Computed values

When Cs2ZnSn3Se8 (P212121) is measured, the volume is 32.44 Å³/atom (293 K, diffraction). According to optB86b-vdW, the cesium zinc tin selenide Cs₂ZnSn₃Se₈ in #19 has a mean atomic volume of 32.3 Å³/atom.
When ZnFe2O4 (Fd-3m) is measured, the volume is 10.74 Å³/atom (diffraction). At the PET-OMATPES (a learned potential that was trained on r²SCAN), at its own relaxed structure and not DFT's level, spinel ZnFe₂O₄ in #227 shows a mean atomic volume of 10.7 Å³/atom.
Experiment gives K3SmGa3B12S12I (P6322) a volume of 21.05 Å³/atom (293 K, diffraction). According to revPBE, K₃SmGa₃B₁₂S₁₂I in #182 has a mean atomic volume of 22.3 Å³/atom.
Measurements on NbC (Fm-3m) find a volume of 11.16 Å³/atom (diffraction). According to AM05, B1 NbC has a mean atomic volume of 11.0 Å³/atom.
In the lab, ErPt3 (Pm-3m) shows a volume of 16.63 Å³/atom (diffraction). According to PBEsol, L12 ErPt₃ has a mean atomic volume of 16.5 Å³/atom.
At the revPBE+D3 level, PrPt intermetallic in #62 shows a mean atomic volume of 23.7 Å³/atom.
At the PBE0 level, vacancy-ordered double perovskite Cs₂TeI₆ shows a mean atomic volume of 47.6 Å³/atom.
In experiments on Ba2BiInS5 (Cmc21), the volume is 27.36 Å³/atom (293 K, diffraction). According to HSEsol, the barium bismuth indium sulfide Ba₂BiInS₅ in #36 has a mean atomic volume of 26.6 Å³/atom.
As measured, InN (P63mc) has a volume of 15.39 Å³/atom (diffraction). According to PET-OMat (a learned potential that was trained on PBE), at its own relaxed structure and not DFT's, hexagonal InN has a mean atomic volume of 16.1 Å³/atom.
Experimentally, La2Zr2O7 (Fd-3m) has a volume of 14.26 Å³/atom (diffraction). According to MS2, La₂Zr₂O₇ pyrochlore has a mean atomic volume of 14.2 Å³/atom.
Experiment gives NaAsSe2 (Pbca) a volume of 26.13 Å³/atom (diffraction). At the vdW-DF-cx level, NaAsSe₂ in #61 shows a mean atomic volume of 25.9 Å³/atom.
According to rVV10, Cu3Au-type PtCu₃ has a mean atomic volume of 13.2 Å³/atom.
In experiments on K2Mo2O7 (P-1), the volume is 15.79 Å³/atom (diffraction). According to HSEsol, the potassium molybdenum oxide K₂Mo₂O₇ in #2 has a mean atomic volume of 15.7 Å³/atom.
In the lab, Fe4O5 (Cmcm) shows a volume of 9.94 Å³/atom (diffraction). According to LAK, the iron oxide Fe₄O₅ in #63 has a mean atomic volume of 10.1 Å³/atom.
Measurements on FeAl2O4 (Fd-3m) find a volume of 9.69 Å³/atom (diffraction). According to rev-vdW-DF2, the iron aluminum oxide FeAl₂O₄ in #227 has a mean atomic volume of 9.7 Å³/atom.
Measurements on MgV2O6 (C2/m) find a volume of 11.28 Å³/atom (diffraction). At the vdW-DF2 level, brannerite-type MgV2O6 in C2/m (remark: it relaxed far from the starting structure) shows a mean atomic volume of 13.6 Å³/atom.